Calculated properties

formula & symmetry & case & functional & remark & result & lab value \\
\hline
RuPd & P4/mmm & - & PBEsol & - & mean density of states in a window of roughly ±0.4 eV centred on E$_{F}$ 1.397 states/eV per atom; polycrystalline shear modulus in the Voigt-Reuss-Hill approximation 127.6 GPa; Young's modulus (Voigt–Reuss–Hill average) 331.1 GPa; frequency of the highest optical mode at Γ in the computed cell 225.5 cm⁻¹; isotropic Poisson ratio (VRH) 0.298; speed of sound (longitudinal, polycrystalline) 5.976 km s⁻¹ & - \\
Ti$_{2}$VB$_{6}$ & R$\bar{3}$m & - & LAK & doubtful: it includes the strain energy of another functional's geometry & formation energy from the elements -1.0 eV/atom & - \\
GaAl3N4 & I-42m & -4.5% biaxial strain in the (100) plane & PBEsol & - & bulk modulus B 236 GPa & - \\
hexagonal-diamond Ge & P63/mmc & started as lonsdaleite & B3PW91 & - & calculated lowest direct bandgap 0.748 eV & - \\
AlB2-type YB2 & P6/mmm & at 12 GPa & PET-OMAD-S (machine-learned potential) & - & elastic stiffness coefficient c$_{44}$ 183.9 GPa; isotropic Poisson ratio (VRH) 0.178; speed of sound (longitudinal, polycrystalline) 8.589 km s⁻¹; transverse elastic wave velocity in the polycrystal 5.374 km s⁻¹; Debye temperature from elastic constants 791.5 K & - \\
α-Sn & Fd-3m & - & PBEsol & without LO-TO splitting & ω$_{max}$(Γ) 184 cm⁻¹ & Sn (alpha (diamond cubic), Fd-3m): highest zone-centre phonon 196.7 cm⁻¹ (film, 300 K, Raman mapping) \\
InPS$_{4}$ & I$\bar{4}$ & - & r2SCAN & - & minimum optical phonon frequency ω$_{min}$ at the Γ point (imaginary modes negative) 84.75 cm⁻¹ & - \\
VFeSb & F-43m & at 6 GPa & PET-MAD-S 1.6 (machine-learned potential) & - & atomic volume 15 Å3/atom & - \\
altaite (lead telluride) & - & under an applied pressure of 1 GPa & LDA & - & atomic volume 31 Å3/atom & PbTe (Fm-3m) at ambient pressure: volume 33.61 Å³/atom (298 K, diffraction) \\
boron nitride & F$\bar{4}$3m & - & PBEsol & without LO-TO splitting & ω$_{max}$(Γ) 1049 cm⁻¹ & highest zone-centre phonon 1054 cm⁻¹ \\
ordered Sc$_{0.5}$In$_{0.5}$N & P3m1 & - & rev-vdW-DF2 & - & bulk modulus B 132 GPa & - \\
rock-salt indium nitride & - & - & r2SCAN & - & formation energy from the elements 0.1 eV/atom & InN (P63mc): formation enthalpy -0.104 eV/atom (298 K) \\
zinc-blende aluminum arsenide & F$\bar{4}$3m & under an applied pressure of 1.5 GPa & GW (G0W0@PBE) & - & calculated lowest direct bandgap 3.129 eV & AlAs (zincblende, F-43m) at ambient pressure: smallest direct gap 3.02 eV (300 K, earlier measurement quoted from literature) \\
vacancy-ordered double perovskite cesium tellurium bromide & - & - & PBEsol & - & atomic volume 36 Å3/atom & volume 35.85 Å³/atom (diffraction) \\
Li$_{2}$AgGe & F$\bar{4}$3m & - & LDA & - & mean density of states in a window of roughly ±0.2 eV centred on E$_{F}$ 0.256 states/eV per atom; mean Fermi velocity ⟨v$_{F}$⟩ 9.729 10⁵ m/s & - \\
LiRhGa2 & Fm-3m & - & vdW-DF-cx & - & atomic volume 14 Å3/atom & volume 13.55 Å³/atom (diffraction) \\
rock-salt lanthanum phosphide & - & under an applied pressure of 2 GPa & BLYP & doubtful & mean density of states in a window of roughly ±0.2 eV centred on E$_{F}$ 0.064 states/eV per atom & - \\
ordered AgBr$_{0.75}$Cl$_{0.25}$ & Pm$\bar{3}$m & - & PBEsol & - & D$_{calc}$ 6.607 g/cm^3; mean nearest-neighbour distance 2.811 Å; cell parameter a 5.621 Å; Cl–neighbour distance averaged over the 6 closest atoms 2.811 Å; Br–neighbour distance averaged over the 6 closest atoms 2.811 Å & - \\
SrGaSnH & P3m1 & - & r2SCAN & - & atomic volume 22 Å3/atom & volume 22.59 Å³/atom (diffraction) \\
CsCl-type ruthenium monosilicide & - & - & PW91 & doubtful & mean density of states in a window of roughly ±0.2 eV centred on E$_{F}$ 0.141 states/eV per atom & - \\
sodium indate & R$\bar{3}$m & uniaxial [0001] strain of -0.5% & PBE0@PBE & - & calculated E$_{g}$ 4.2 eV & unstrained NaInO2 (rhombohedral delafossite, R-3m): band gap 3.9 eV (powder, diffuse reflectance spectroscopy) \\
Al$_{4}$AsBi$_{3}$ & P$\bar{4}$m2 & - & PET-MAD-S 1.6 (machine-learned potential) & without LO-TO splitting & ω$_{max}$(Γ) 332 cm⁻¹ & - \\
rock-salt barium sulfide & - & +1% equibiaxial strain in (001) & r2SCAN & - & atomic volume 34 Å3/atom & unstrained BaS (Fm-3m): volume 32.58 Å³/atom (diffraction) \\
rock-salt zirconium nitride & - & under biaxial strain of -3% in the (001) plane, other dimensions fixed & PBEsol & without LO-TO splitting & ω$_{max}$(Γ) 589 cm⁻¹ & - \\